Simulation summary

compound & space group & case & theory & remark & result & measured \\
\hline
osbornite (titanium nitride) & - & - & optB86b-vdW & - & DOS at the Fermi level 0.423 states/eV per atom; Fermi-surface average of vF 7.046 10⁵ m/s & - \\
PtNi7Ge7Si & Cm & biaxially strained by +0.8% in the (001) plane & GGA-PBEsol & - & computed band gap 0.00 eV & - \\
ordered Sn0.1Si0.4Ge0.5 & I-4 & -1% [100] uniaxial strain & r²SCAN & - & hole eff. mass (directional harmonic avg.) 0.154 mₑ; strain energy per atom 0.892 meV/atom; uniaxial normal stress (compression negative) -1.185 GPa & - \\
CdHgSeTe & Pmm2 & - & PET-OMat-S+D3(BJ) (machine-learned potential) & - & average volume per atom 32.0 Å^3/atom & - \\
graphite (carbon) & P6_3/mmc & biaxially strained by -1.6% in the (0001) plane & DFT-LDA & - & strain energy per atom 19.71 meV/atom; direction-averaged in-plane stress σip (positive for tension) -22.63 GPa & - \\
PbGe2SeTe2 & P3m1 & - & WC & - & computed minimum direct band gap 0.473 eV & - \\
1T-hafnium disulfide & P-3m1 & +2% [1-100] uniaxial strain & PBE+D3(BJ) & - & lattice constant a 3.657 Å; unit-cell parameter c 5.748 Å; crystallographic density Dx 6.121 g/cm3; mean NN distance 2.542 Å; minimum first-shell coordination distance d_min of Hf 2.542 Å; longest Hf–neighbour distance in the first coordination sphere 2.559 Å & unstrained HfS2 (P-3m1): density = 6.03 g/cm³; unstrained HfS2 (hexagonal, P-3m1): a = 3.64, c = 5.84 Å \\
zinc-blende cadmium telluride & F-43m & biaxially strained by -3% in the (001) plane & r²SCAN & - & average volume per atom 34.2 Å^3/atom & unstrained CdTe (F-43m): volume = 34.01 Å³/atom (diffraction) \\
K2SeBr6 & Fm-3m & - & DFT-LDA & doubtful: it includes the strain energy of another functional's geometry & formation enthalpy -1.18 eV/atom & - \\
ordered SnS1.25Se0.75 & P3m1 & biaxially strained by +1.6% in the (0001) plane & PBE+D3(BJ) & doubtful & hole eff. mass (directional harmonic avg.) 0.781 mₑ & - \\
Mo2NbCN2 & Pm & biaxially strained by -2.4% in the (001) plane & PET-MAD-S 1.6 (machine-learned potential) & - & average volume per atom 10.9 Å^3/atom & - \\
ordered Ge0.5Sn0.5O2 & F-43m & - & GW (G₀W₀@PBE) & - & computed band gap 4.39 eV & - \\
Ti3V3C2N4 & C2/m & biaxially strained by -1.2% in the (001) plane & GGA-PBE & - & longest Ti–neighbour distance in the first coordination sphere 2.190 Å; strain perpendicular to the (001) plane 0.665 % & - \\
CoPtNi2Si4 & P21/m & - & GGA-PBE & - & formation enthalpy -0.56 eV/atom & - \\
wurtzite cadmium selenide & - & biaxially strained by -1.6% in the (11-20) plane & PET-OMAD-S (machine-learned potential) & without LO-TO splitting & highest-frequency Γ mode without LO–TO splitting 190 cm⁻¹ & - \\
Na6Cl5Br & Cmmm & biaxially strained by -1.5% in the (010) plane & DFT-LDA & - & computed minimum direct band gap 4.482 eV & - \\
Hf2Nb3N5 & R-3m & - & r²SCAN & doubtful & density of electronic states g(E) within roughly 0.2 eV on either side of the Fermi level 0.428 states/eV per atom & - \\
CoAl2Cu & P-6m2 & - & r²SCAN & - & density of electronic states g(E) within roughly 0.2 eV on either side of the Fermi level 0.500 states/eV per atom; Fermi-surface average of vF 4.442 10⁵ m/s; spin polarization around the Fermi energy -18.63 %; largest local spin magnetic moment μ_spin 0.891 μ_B & - \\
SnMoS4 & P2_1/m & - & RPBE & - & density of electronic states g(E) within roughly 0.4 eV on either side of the Fermi level 0.254 states/eV per atom & - \\
ordered Sn0.2Si0.8C & P3m1 & 3 GPa & GW (G₀W₀@PBE) & - & computed minimum direct band gap 3.028 eV & - \\
Mo5Ag & P2/m & - & GGA-PBE & - & lattice constant a 2.702 Å; b 4.495 Å; unit-cell parameter c 7.959 Å; crystallographic density Dx 10.10 g/cm3; mean NN distance 2.697 Å; interaxial angle β in the conventional cell 91.89 ° & - \\
HfSiC2 & R3m & - & PET-OMat-S (machine-learned potential) & - & softest optical mode frequency at q = 0 (negative if unstable) 128.0 cm⁻¹ & - \\
NbSiC2 & P3m1 & - & GGA-PBEsol & - & θD from elastic constants 609.0 K & - \\
Y2HfTiO7 & Cm & - & optB88-vdW & - & me* 2.45 mₑ & - \\